We ran HSE06@PBE on a sheet of SrPbBr2I2 (C2/m) (2 layers) and found that its theoretical band gap is 3.54 eV. When bulk SnS2 (2H polytype, hexagonal layered, P-3m1) is measured, the band gap is 2.48 eV (single crystal, 0 K, FTIR optical absorption). When the (1 1 0) surface of cubic SnS2 (stannic sulfide) (Pa-3, no. 205) (6.8 Å film) is calculated with HSE06 (remark: doubtful: the cells may differ in a second way, such as a distortion that only some of them made, so their differences needn't come from the stated change), the theoretical band gap is 0.74 eV. When tetragonal Zn2MgCdSe4 (P-42m, no. 111) is calculated with HSE06, the theoretical band gap is 2.25 eV. When the (1 0 0) surface of tetragonal Sc2S2Se (I-4m2, no. 119) (7.5 Å film) is calculated with PBE0, the theoretical band gap is 2.01 eV.